First-principles data

At the HSE06 level, Ca2Cu2ZnO2S2 (I4/mmm) (-3% biaxial strain in the (100) plane) shows a calculated direct band gap of 2.643 eV.

According to PBEsol, ZnHg2SeTe2 (P3m1, trigonal) has a wavenumber of the lowest-lying optical phonon at the Brillouin zone centre (negative if imaginary) of 19.65 cm^-1, a spectral reflectance at 589 nm of 37.46 %, an index of refraction at 589 nm of 3.411, an Im(ñ) at 589 nm of 1.536, an index of refraction at 193 nm of 1.482 and an Im(ñ) at 193 nm of 2.147.

At the LDA level, Zr6GaN (R-3) (on the lattice of Ti6GaN) shows an electronic density of states near the Fermi level (within about 0.2 eV) of 0.776 states/eV per atom.

At the r2SCAN level, HfZrSiO6 (I4mm) shows a calculated E_gap of 1.1 eV.

According to PBEsol, Zn3Sb2 (C2/m) (-1.2% biaxial strain in the (010) plane) has an electronic density of states near the Fermi level (within about 0.2 eV) of 0.049 states/eV per atom, a strain energy of 2.349 meV/atom and a mean in-plane normal stress in the tension-positive convention of -1.177 GPa.

According to HSE06+D3, As2S2Se (R3m, rhombohedral) has a unit-cell edge length a of 3.635 angstrom, a unit-cell edge length c of 27.55 angstrom, a crystal density of 4.628 g/cc, an average nearest-neighbour interatomic distance of 2.550 angstrom, a distance from selenium to the closest atom in its first coordination shell of 2.568 angstrom and a maximum distance from Se to its first-shell neighbors of 2.568 angstrom.

According to PBEsol, strontium lead selenide (SrPbSe2) (P4/mmm, tetragonal) has a volume per atom of 29 Å3/atom.

According to r2SCAN, the Nb-W-Mn compound NbWMn4 (P-3m1, trigonal) (+2% (0001) biaxial strain) has a unit-cell edge length a of 4.822 angstrom, a unit-cell edge length c of 7.625 angstrom, a crystal density of 10.74 g/cc, an average nearest-neighbour interatomic distance of 2.472 angstrom, a distance from tungsten to the closest atom in its first coordination shell of 2.689 angstrom and a maximum distance from W to its first-shell neighbors of 2.927 angstrom.

At the PBEsol level, Cd3Hg3SSe5 (P3m1, trigonal) shows a formation enthalpy of -0.4 eV atom⁻¹.

At the AM05 level, the Nb-Cu-Al compound NbCu2Al (P4/mmm, tetragonal) shows a volume per atom of 14 Å3/atom.

At the r2SCAN level, Pt2Mo-type Ni2V (Immm, orthorhombic) shows a unit-cell edge length a of 2.503 angstrom, a unit-cell edge length b of 3.531 angstrom, a unit-cell edge length c of 7.537 angstrom, a crystal density of 8.394 g/cc, an average nearest-neighbour interatomic distance of 2.494 angstrom and a distance from vanadium to the closest atom in its first coordination shell of 2.501 angstrom. Experiment gives it a = 2.559, b = 3.549, c = 7.641 Å (diffraction, on the paper's own axes).

At the HSE06+D3(BJ) level, niobium titanium selenide (Nb2TiSe6) (C2/m, monoclinic) shows a calculated E_gap of 0.0 eV.